Formula  Symmetry  System  lab value  Functional  Remark  Result
HfTiS6  Pm  -  -  HSE06+D3(BJ)  -  formation energy -1.39 eV per atom
Ag2BiGaTe4  I-4  -  -  GGA-PBEsol  doubtful  mean electronic dielectric constant ε_∞ 13.08; polarization-averaged long-wavelength refractive index 3.616
2H-SiC  P63mc  shear strain of +4.5% between the [1-100] and [11-20] directions  unstrained SiC (cubic, F-43m): smallest direct gap 6.0 eV (300 K)  r2SCAN+D4  -  calculated E_g (direct) 4.311 eV
InAl2P3  I-4m2  under uniaxial strain of +2% in the [001] direction  -  HSE  -  calculated E_g (direct) 2.576 eV
BaSrMg4Ag6  P6/mmm  +3% biaxial strain parallel to (10-10)  -  HSE  -  electronic density of states near the Fermi level (within about 0.4 eV) 0.403 states/eV per atom
HfNbN2  P-3m1  -  -  AM05  -  electronic density of states near the Fermi level (within about 0.2 eV) 0.286 states/eV per atom
CdHe2SnF6  Fm-3m  -  -  r²SCAN  without LO-TO splitting  highest-frequency Γ mode without LO–TO splitting 637 cm-1
TaNb2HfC4  P3m1  -  -  GGA-PBEsol  -  min. optical phonon freq. at Γ (imag. as negative) 82.12 cm-1
TaNb2Ge6  C222  -  -  GGA-PBEsol  -  electronic density of states near the Fermi level (within about 0.2 eV) 0.395 states/eV per atom; isotropic shear modulus μ (Hill approximation) 117.8 GPa; Young's modulus (Voigt–Reuss–Hill average) 284.3 GPa; ν_VRH 0.207; longitudinal sound speed in the polycrystalline material 5.839 km s⁻¹; transverse acoustic velocity v_T in polycrystalline form 3.551 km s⁻¹
InHCl  I4/mmm  -  -  r²SCAN  doubtful: two programs disagree under PBEsol  cell length c 17.39 Å
BaAgSn  P63/mmc  -  -  r2SCAN+SOC  -  formation energy -0.53 eV per atom
TlCu2Bi  Pmmn  -  -  PET-OMat-S (machine-learned potential)  -  formation energy 0.17 eV per atom
zinc-blende BP  F-43m  shear strain of +1.5% between the [110] and [001] directions  unstrained BP (zinc blende, F-43m): highest zone-centre phonon 794 cm⁻¹ (300 K, Raman scattering)  AM05  without LO-TO splitting  highest-frequency Γ mode without LO–TO splitting 835 cm-1
Mo3As  Pm-3n  -  -  r²SCAN  without LO-TO splitting  highest-frequency Γ mode without LO–TO splitting 282 cm-1
Zr2SeS  Imma  -  -  GGA-PBEsol  doubtful  alloy formation enthalpy from the P4/nmm parent compounds ZrS and ZrSe 28.28 meV per atom
Al2H5F  C2  -  -  GGA-PBEsol  -  B_0 33 GPa
CaGaAsO  P63mc  on the lattice of CaAlAsO  -  GGA-PBEsol  -  min. optical phonon freq. at Γ (imag. as negative) 59.31 cm-1
cinnabar (HgS)  -  -1.6% biaxial strain parallel to (11-20)  unstrained HgS (red HgS, P3121): band gap 2.1 eV  r2SCAN+D3(BJ)  -  calculated energy band gap 1.65 eV
Zr2CO  R-3m  -  -  GGA-PBEsol  -  second-order elastic constant C13 143.5 GPa; second-order elastic constant C33 328.5 GPa; second-order elastic constant C44 136.2 GPa; direction-averaged Drude plasma frequency 6.025 eV; unscreened plasma energy in the basal plane 6.810 eV; Drude plasma frequency for light polarized along c 4.017 eV
Y3InO6  R3  -  -  HSE  -  V/N 14.0 Å^3/atom
Zr5TaC2N4  P-6m2  -  -  HSE  -  calculated energy band gap 0.00 eV
MgCdZnSeS2  C2  -  -  GGA-PBEsol  -  conduction-band effective mass 0.16 m_e
BaSr3Cl4F4  I4mm  -  -  SG4  -  mean electronic dielectric constant ε_∞ 2.731; polarization-averaged long-wavelength refractive index 1.653; birefringence (n_e − n_o) -0.038
Ca2SnO4  Pbam  +3% biaxial strain in the (001) plane, other dimensions held  -  r²SCAN  without LO-TO splitting  highest-frequency Γ mode without LO–TO splitting 588 cm-1